Simulation summary

PET-OMat-S (machine-learned potential) run on orthorhombic Ge3 Se2 Sn2 Te3 (Imm2) finished: formation energy = -0.20 eV/atom
PET-OMAD-S (machine-learned potential) run on orthorhombic Ba1 Pb6 (Cmcm) finished: lowest optical phonon at the zone centre (negative if imaginary) = -28.72 cm⁻¹
r²SCAN run on monoclinic Ba4 Bi4 Ge1 Sn1 (Cm), under biaxial strain of -1.2% in the (010) plane finished: lattice constant a = 13.04 Å, lattice constant b = 4.765 Å, lattice constant c = 13.28 Å, density = 6.856 g/cm³, mean distance to the nearest neighbour = 3.106 Å, shortest distance from Bi to its first shell of neighbours = 2.782 Å
r²SCAN run on rhombohedral Mo1 Se6 Ti3 (R-3) finished: volume = 20.6 Å³/atom
HSE run on tetragonal Co1 Pt6 Sn1 (P4/mmm) finished: magnetic moment = 0.53 μB/atom
GGA-PBEsol run on NbRh2Co (P4/mmm) finished: volume = 13.4 Å³/atom
r²SCAN run on cubic Cu1 Hf1 (Pm-3m) finished: volume = 16.6 Å³/atom
MACE-MPA-0 (machine-learned potential) run on cubic Al1 Cu1 Pt1 Sc1 (F-43m) finished: bulk modulus = 125 GPa
MACE-MPA-0 (machine-learned potential) run on tetragonal Cu4 Ga2 Sc1 Ti1 (P4/mmm) (remark: without LO-TO splitting) finished: highest zone-center phonon = 240 cm-1
HSE run on tetragonal Ge2 Ru1 Zr2 (P4/mbm), under uniaxial strain of +1% in the [110] direction finished: volume = 17.4 Å³/atom
GGA-PBEsol run on hexagonal Al1 Rh1 Zr1 (P-62m) finished: volume = 16.8 Å³/atom
PET-OMat-S (machine-learned potential) run on Fe6BSi2 (P-62m), +3% biaxial strain in the (0001) plane finished: energy relative to the unstrained cell = 18.71 meV/atom, mean in-plane stress, positive in tension = 8.988 GPa
HSE run on rhombohedral Ge1 La2 Mg1 O6 (R-3), (0001) plane strained biaxially by -3%, remaining dimensions unchanged (remark: doubtful: two programs disagree under PBEsol) finished: energy relative to the unstrained cell = 29.98 meV/atom
HSE run on monoclinic Ag1 I4 V1 (C2) finished: magnetic moment = 0.00 μB/atom
SG4 run on ZnIrBr6 (P-3) (remark: doubtful: it includes the strain energy of another functional's geometry) finished: energy relative to the R-3 order = -21.39 meV/atom
PET-OMat-S (machine-learned potential) run on orthorhombic As1 Ga1 In1 P1 (Pmm2) finished: volume = 25.1 Å³/atom
GGA-PBEsol run on Al2Te3 (I41md), +3.6% uniaxial strain along [110] finished: energy relative to the unstrained cell = 1.694 meV/atom, uniaxial stress, positive in tension = 0.525 GPa
r²SCAN+D3(BJ) run on orthorhombic C1 S2 (Pbcn) finished: volume = 26.1 Å³/atom
TASK run on tetragonal Cu1 P2 Si1 (I-42d) finished: density of states within about 0.2 eV of the Fermi level = 0.535 states/eV per atom
r²SCAN run on rhombohedral Fe1 La2 Li1 O6 (R-3), under uniaxial strain of -1.5% in the [0001] direction (remark: not the ground state) finished: volume = 11.1 Å³/atom
r²SCAN+D3(BJ) run on triclinic C11H7AuIN (P-1), pressurized to 8 GPa finished: lattice constant a = 4.112 Å, lattice constant b = 9.044 Å, lattice constant c = 11.41 Å, density = 3.913 g/cm³, mean distance to the nearest neighbour = 1.239 Å, shortest distance from H to its first shell of neighbours = 1.072 Å [experimental value: C11H7AuIN (P-1): a = 4.74, b = 9.804, c = 12.383 Å (single crystal, 296 K, single-crystal X-ray diffraction, on the paper's own axes)]
r²SCAN run on rhombohedral Mg1 Pb3 Se2 Te2 (R3m) finished: electron effective mass = 0.23 m_e
MACE-MPA-0 (machine-learned potential) run on orthorhombic Ag3 Pd5 (Imm2) finished: volume = 16.4 Å³/atom
r²SCAN+D3(BJ) run on triclinic C4H4GaI3N2 (P-1) (remark: doubtful) finished: hole mass (harmonic mean over directions) = 2.162 m_e
TASK run on Cu2CaSiSSe3 (Cm) finished: electron effective mass = 0.33 m_e
PET-MAD-S 1.6 (machine-learned potential) run on Ta2Ag (Fmmm) (remark: doubtful: it relaxed to a cell whose proportions differ from the given one's by over 8%) finished: shear modulus (Hill average) = 51.43 GPa, Young's modulus (Hill average) = 139.0 GPa, Poisson's ratio (Hill average) = 0.351, longitudinal speed of sound in a polycrystal = 3.908 km/s, transverse speed of sound in a polycrystal = 1.871 km/s, elastic Debye temperature = 240.4 K
r²SCAN run on cubic F6 Ga2 Mo1 Na1 (Fm-3m) finished: largest spin moment on one atom = 2.551 μB
r²SCAN run on CsCl-type CsBr (Pm-3m), -2.4% biaxial strain in the (110) plane, other dimensions held finished: electron effective mass = 0.44 m_e
HSE run on tetragonal Ge1 Se2 (I-42d), under biaxial strain of -0.5% in the (110) plane finished: calculated band gap = 2.64 eV [experimental value: unstrained Ge1 Se2 (amorphous, glass): optical gap = 2.24 eV (approximate)]
GGA-PBEsol run on triclinic C1 Cd1 Zn1 Zr4 (P-1) finished: formation energy = -0.41 eV/atom
r²SCAN run on monoclinic Br2 Hf1 I4 In2 (C2/m) finished: formation energy = -1.12 eV/atom
optB88-vdW run on triclinic C2H8ClN5O (P-1), pressurized to 6 GPa finished: calculated smallest direct gap = 4.258 eV